DFT results

formula  space group  case  theory  remark  result  experiment
GaAuZnS₃  P1, #1  -  r2SCAN+rVV10  -  κ_ph,a (300 K, r2SCAN BTE) 1.17 W/m·K; lattice contribution to the thermal conductivity along b at room temperature (Boltzmann transport, r2SCAN meta-GGA) 1.49 W/m·K; κ_L along c at room temperature (r2SCAN-BTE) 1.09 W/m·K; Λ at κ_cum/κ_L = 0.5 (r2SCAN phonon BTE, 300 K) 6.6 nm; lattice contribution to the thermal conductivity at room temperature (directional average, single isotope per element, r2SCAN + BTE) 1.16 W/m·K; r2SCAN BTE 4ph share of heat-carrying phonon scattering at room temperature 18.2 %  -
GaNi₂Er₆  Immm, #71  -  r²SCAN  -  mean imaginary relative permittivity ε″ due to interband transitions in the 800–2500 nm range 39.0; volume-normalized absorption cross-section of a small spherical particle in water, averaged over λ = 700–1350 nm 5.0 μm² per μm³; volume-normalized absorption cross-section of a small spherical particle in water, averaged over λ = 400–700 nm 17.7 μm² per μm³  -
Ti₂MnZnO₆  R3, #146  -  r2SCAN+U  -  minimum optical phonon frequency at q = 0 135 cm^-1  -
GaZrHf₂N(130) surface  Cmcm, #63  -  r²SCAN  -  WF 3.89 eV  -
PaIn  P-6m2  -  r²SCAN  -  magnetic moment 0.00 μB/atom  -
AlSr₂LiGe₂  Ibam, #72  -  r2SCAN+rVV10  -  ρ_calc 4.09 g/cm3; formation energy ΔE_cp relative to the most competing phases -61 meV atom⁻¹; cohesive energy per atom 3.54 eV/atom; DOS at the Fermi level 0.04 per eV per atom  -
forsterite (Mg₂SiO₄)  Pnma, #62  temperature: 300, grain: 20  Boltzmann equation in PET-MAD, on a structure that the potential relaxed and DFT didn't  -  average κ_L at room temperature (MLIP, BTE) 9.90 W/m·K; lattice contribution to the thermal conductivity at room temperature, maximum over all directions (Boltzmann transport, machine-learnt potential) 12.79 W/m·K; lattice contribution to the thermal conductivity at room temperature, minimized over direction (Boltzmann equation, ML interatomic potential) 5.84 W/m·K; ratio of κ_L along the most conductive direction to that along the least conductive at room temperature (Boltzmann transport, ML interatomic potential) 2.19; κ_L,avg (300 K, isotopically pure, BTE, MLIP) 10.03 W/m·K; MLIP-predicted mean relative line width of the phonon modes at room temperature from the Peierls-Boltzmann equation 1.33 %  thermal conductivity 4.8 W/(m K) (forsterite, 298 K, average of literature measurements, mostly 20-35 C)
cubic V₂ZrO₇  Pa3̄, #205  -  r²SCAN  -  frequency of the most intense infrared-active mode 793 cm^-1; integrated intensity of the strongest infrared band 10961 km/mol per formula unit; total integrated infrared absorption intensity per unit volume 114.50 km/mol per Å³; strength of the most intense infrared absorption line normalised to the summed strength of all lines 54 %; maximum phonon frequency ω_max at the Gamma point (no NAC) 1046 cm^-1  highest zone-centre phonon 1023 cm⁻¹ (powder, 295 K, Raman)
Y₄P₃S  I4/mmm, #139  -  r2SCAN+rVV10  -  formation energy from the elements -2.06 eV/atom  -
PtZnMgO₄  P4₁22, #91  -  DD-r2SCANH with spin-orbit coupling  -  smallest vertical gap relative to the band gap E_g, both from DD-r2SCANH 0.02 eV  -
Re₄As₅S₄  F4̄3m, #216  -  r²SCAN  -  compression modulus 103 GPa  -
TiSc₂O₅  Cmc2₁, #36  -  r2SCAN+rVV10  -  magnetic moment 0.00 μB/atom  -
chalcopyrite SnCdSb₂  -  -  r2SCAN+rVV10  -  photon-energy span of the hyperbolic band 0.00 eV; metric chroma (C*) 5; L* value 67.6; a* 1; b* component in CIE L*a*b* color space -5; solar absorptance α_s (flat surface) 58 %  -
Zn₂Pd₂Sr  I4/mmm, #139  -  r²SCAN  -  current spin polarization P (majority minus minority) 0.00 %; smallest principal plasma frequency 3.53 eV; ω_p (maximum over directions) 4.64 eV; resistivity × mean free path (ρλ) 19.2 10⁻¹⁶ Ω m²; best-axis ρλ product 17.5 10⁻¹⁶ Ω m²; product of bulk resistivity and mean free path along the least favourable axis 24.0 10⁻¹⁶ Ω m²  -
Y₁₀Ge₃Bi₃  P6̄2m, #189  -  r²SCAN  -  ρ_calc 6.63 g/cm3; formation energy ΔE_cp relative to the most competing phases 51 meV atom⁻¹; cohesive energy per atom 4.59 eV/atom; DOS at the Fermi level 0.66 per eV per atom  -
PaOI₂  R3m, #160  -  r2SCAN+rVV10  the magnetic order is undecided  largest site-resolved magnetic moment 0.64 μB; magnetization 0.11 T; E(lowest non-FM order) − E(FM) 0.0 meV per magnetic atom  -
La₄GeSbTe₂(111) surface  P2/m, #10  -  r2SCAN+rVV10  -  surface formation energy 0.68 J/m2  -
sulvanite-type Cu3TaSe4  P-43m  -  HSEsol  -  calculated lowest direct bandgap 3.04 eV; calculated E_g^SOC 2.42 eV; ρ_calc 6.33 g/cm3; formation energy ΔE_cp relative to the most competing phases -106 meV atom⁻¹  band gap 2.43 eV (powder, optical absorption)
MnFeO3  Ibca  -  Boltzmann equation in r2SCAN+U  without scattering by spins  κ_lat anisotropy (most conductive over least conductive direction) at room temperature calculated with r2SCAN+U 1.13; lattice thermal conductivity along the least conductive direction at room temperature (r2SCAN+U) 7.94 W/m·K; orientation-averaged phonon thermal conductivity at room temperature from r²SCAN+U Boltzmann transport calculations 8.54 W/m·K  -
Mg₂RaSb₂  P3̄m1, #164  -  optB86b-vdW  -  magnetic moment 0.00 μB/atom  -
TaTiTlO₅  Pnma, #62  -  r2SCANh  -  calculated lowest direct bandgap 3.77 eV; calculated E_g^SOC 3.76 eV; ρ_calc 7.39 g/cm3; formation energy ΔE_cp relative to the most competing phases 8 meV atom⁻¹  -
Bi₂LuO₄Br  P4/mmm, #123  -  BSE on r2SCAN  -  O K-edge linear dichroism 1.19 Mb; energy of the first O K-edge peak below the conduction band minimum (BSE) -1.3 eV  -
Ge₂Te₃  C2/c, #15  -  HSE  -  atomic volume 37.2 Å³/atom  -
In₂Cu₃  P3̄m1, #164  -  r²SCAN  -  electron-phonon resistivity at 300 K 6.5 uOhm cm  -